Task: estimate the TASK result for LiMgWPd<sub>9</sub> intermetallic [I4/mmm, No. 139].
Answer: theoretical band gap 0.00 eV

Task: estimate the r²SCANh result for Cd2SnGePSb3 [P1].
Answer: theoretical band gap 0.40 eV

Q: What does HISS give for the (100) surface of AlB5N6 [C2] (4.0 Å film)?
A: The theoretical band gap is 2.24 eV.

Task: estimate the HSE06 result for alpha-LiNbO<sub>6</sub>W.
Answer: theoretical band gap 3.90 eV

Q: What does HSEsol give for CuIn3 [P21/m]?
A: The theoretical band gap is 0.00 eV.

Task: estimate the HISS+SOC result for the (100) surface plane of zirconium iridium silicide ZrIrSi [Pnma, No. 62] (slab thickness = 9.8 Å).
Answer: theoretical band gap 0.00 eV
When bulk ZrIrSi (Pnma) is measured, the band gap is 0 eV (a metal, no gap).

Q: What does PBEsol+DMFT give for the (11-20) surface plane of Co<sub>3</sub>Al intermetallic [P-6m2, No. 187] (slab thickness = 6.4 Å)?
A: The theoretical band gap is 0.00 eV.

Q: What does HSE06 give for Fe<sub>5</sub>Pt<sub>3</sub>Pd<sub>2</sub> intermetallic [P4/mmm, No. 123]?
A: The theoretical band gap is 0.00 eV.

Q: What does HSE06 give for the (010) surface plane of indium bismuth telluride In<sub>3</sub>BiTe [P2<sub>1</sub>/m, No. 11] (slab thickness = 7.1 Å)?
A: The theoretical band gap is 0.00 eV.

Task: estimate the HSE06 result for LaAu<sub>4</sub> intermetallic [I4/mmm, No. 139].
Answer: theoretical band gap 0.00 eV

Q: What does LDA give for SSeSi [P2<sub>1</sub>/c, No. 14]?
A: The theoretical band gap is 2.78 eV.

Q: What does PBEsol give for a thin (10-11)-oriented layer of rubidium hafnium chloride Rb<sub>2</sub>HfCl<sub>6</sub> (slab thickness ca. 12 Å, Miller indices {111} in the underlying cubic lattice, Tl substitution at the outermost Rb positions)?
A: The theoretical band gap is 3.97 eV.

Q: What does HISS give for V3Rh2 [I4/mmm]?
A: The theoretical band gap is 0.00 eV.

Task: estimate the LDA result for the (010) surface plane of tungsten molybdenum carbide W<sub>4</sub>Mo<sub>2</sub>C<sub>3</sub> [Cm, No. 8] (slab thickness = 18.0 Å).
Answer: theoretical band gap 0.00 eV

Q: What does r2SCAN give for the (010) surface plane of copper mercury indium selenide CuHg<sub>2</sub>InSe<sub>4</sub> [Cm, No. 8] (slab thickness = 8.4 Å)?
A: The theoretical band gap is 0.79 eV.

Task: estimate the PBEsol result for the (001) surface of CdSnGe2O6 [C2/c] (10.5 Å film).
Answer: theoretical band gap 1.63 eV